When C6H16Al2Cl4N2 in P-1 (-0.5% uniaxial strain along [010]) is calculated with r2SCAN+D3(BJ), the V/N is 11 Å3/atom.

We ran PET-OMat-S (machine-learned potential) on Sn4Ag2Pt in C2/m, #12 and found that its V/N is 23 Å3/atom.

When TaMo7 in P4/mmm (-1.6% uniaxial strain along [110]) is calculated with EAM (force field), the V/N is 16 Å3/atom.

When K3TeO3F3 in R3, #146 is calculated with SevenNet-l3i5 (machine-learned potential), the V/N is 18 Å3/atom.

When Nb8Pd in Fmmm is calculated with PBEsol, the V/N is 17 Å3/atom.

We ran PBEsol on La3Au3Bi4 in I-43d and found that its V/N is 27 Å3/atom.

When InB6N4As3 in Imm2, #44 (-2.4% biaxial strain parallel to (010)) is calculated with PBEsol, the V/N is 10 Å3/atom.

We ran rVV10 on C16H11BrO in P2_1/c, #14 and found that its V/N is 10 Å3/atom. When it is measured, the volume is 10.64 Å³/atom (153 K, diffraction).

When Rh3PO7 in R3m, #160 is calculated with SevenNet-0 (machine-learned potential), the V/N is 12 Å3/atom.

We ran r2SCAN on TiAlAuSe4 in I-4, #82 and found that its V/N is 26 Å3/atom.

We ran PET-OMAD-S (machine-learned potential) on Cu3Ag in Pmmn, #59 and found that its V/N is 13 Å3/atom.

We ran PBEsol on WNb2ZrC4 in C2/m, #12 and found that its V/N is 11 Å3/atom.

When Au4PdY in F-43m, #216 is calculated with WC, the V/N is 19 Å3/atom.

When In3Al2P3As2 in R3m (at 1 GPa) is calculated with r2SCAN, the V/N is 24 Å3/atom.

When Fe2Pt3Mn2 in C2/m is calculated with HSE06 (remark: not the ground state), the V/N is 15 Å3/atom.

When C6H14N4O6 in P2_1/c, #14 (+4.5% biaxial strain parallel to (100)) is calculated with HSE06+D3, the V/N is 9 Å3/atom. Experimentally, unstrained C6H14N4O6 (P21/c) has a volume of 9.46 Å³/atom (300 K, diffraction).

We ran PET-OMAD-S (machine-learned potential) on PbCd2STe2 in Imm2 (+1.5% biaxial strain in the (001) plane) and found that its V/N is 34 Å3/atom.

We ran HSE06 on VRb2I5Br in I4mm, #107 and found that its V/N is 41 Å3/atom.

When Nb2TiSi3Ge3 in C2, #5 is calculated with SevenNet-l3i5 (machine-learned potential), the V/N is 15 Å3/atom.

We ran HSE06 on CuCoO4 in I4_1md, #109 (at a pressure of 16 GPa) (remark: doubtful) and found that its V/N is 8 Å3/atom.

We ran HSE06 on Ni3P2 in P-4m2, #115 and found that its V/N is 12 Å3/atom.

We ran HSE06 on Ag4Cu4Co in I4/mmm, #139 (remark: not the ground state) and found that its V/N is 15 Å3/atom.

We ran MACE-MPA-0 (machine-learned potential) on SrC4O4 in I4_1/amd, #141 and found that its V/N is 16 Å3/atom.

We ran PET-OMat-S (machine-learned potential) on CoFeB2 in Amm2, #38 (+3% biaxial strain parallel to (100)) and found that its V/N is 8 Å3/atom.

When In8B2AsPSb8 in C222 is calculated with MACE-MPA-0 (machine-learned potential), the V/N is 31 Å3/atom.

When NiPd4Co5 in P3m1, #156 (-1% [1-100] uniaxial strain) is calculated with EAM (force field), the V/N is 13 Å3/atom.

We ran PET-OMat-S (machine-learned potential) on InAlCu4Sc6 in Pmmm, #47 and found that its V/N is 18 Å3/atom.

When MgCd6ZnS8 in P-42m is calculated with r2SCAN, the V/N is 24 Å3/atom.

When AlNi in P2_13, #198 is calculated with HISS+SOC, the V/N is 12 Å3/atom. When AlNi (Pm-3m) is measured, the volume is 11.96 Å³/atom (diffraction).

When CrFe5Al4 in P4/mmm is calculated with PBEsol, the V/N is 11 Å3/atom.

When UReB3 in P63/mmc is calculated with SevenNet-l3i5 (machine-learned potential), the V/N is 11 Å3/atom. When it is measured, the volume is 11.40 Å³/atom (diffraction).

We ran r2SCAN on NbTaLa2O8 in C2, #5 (-1.6% biaxial strain parallel to (100)) and found that its V/N is 14 Å3/atom.